First-principles data

| Formula | Symmetry | Case | Functional | Result | lab value |
|---|---|---|---|---|---|
| GaTe | P3̄m1 | - | r2SCAN+rVV10 | volume 30.4 Å³ per atom | GaTe (C2/m): volume 29.94 Å³/atom (diffraction) |
| Cd2GeSiP4 | I-4 | - | r²SCAN | volume 21.8 Å³ per atom | - |
| Ca3Ta4N8 | R-3m | - | r²SCAN | volume 12.6 Å³ per atom | - |
| AlSc₂LuLa₄O₁₂ | P1̄ | - | r²SCAN | formation energy -3.73 eV per atom | - |
| Be₂NiCo | P4/mmm | - | r²SCAN | formation energy -0.35 eV per atom | - |
| AlBa₃O₄F | I4/mcm | - | HSE06 | theoretical least direct gap 5.47 eV | - |
| InY₃N₂ | P6₃/mmc | spin-orbit: if heavy | r2SCAN with the coupling to phonons | Sommerfeld coefficient γ in r2SCAN, with any correction for spin-orbit coupling 7.36 mJ/(mol K²) | - |
| Mg5ZrTa2N8 | P1 | - | Meep, on r2SCAN with the gap of HSE06 | wire-grid extinction ratio at 193 nm 39.6 dB; wire-grid transmittance at 193 nm 28 % | - |
| Pt₅SbSe₃ | P1̄ | - | r²SCAN | density 12.67 g/cm³; cohesive energy 4.65 eV/atom; states at Fermi level 0.295 per eV per atom | - |
| KNa₂CaFe₂P₃O₁₂ | C2/c | - | HSE06, on the structure from r2SCAN+U, of the electrons alone, at long wavelengths | refractive index 1.650; birefringence 0.015 | - |
| Ru₃PaB | Pm3̄m | (210) facet | r²SCAN | work function 3.62 eV | - |
| Mo₃V₄ | R3̄ | - | r²SCAN | root-mean-square Fermi velocity 4.02 10⁵ m/s; plasma frequency along a 5.04 eV; plasma frequency along b 5.04 eV; plasma frequency along c 5.31 eV | - |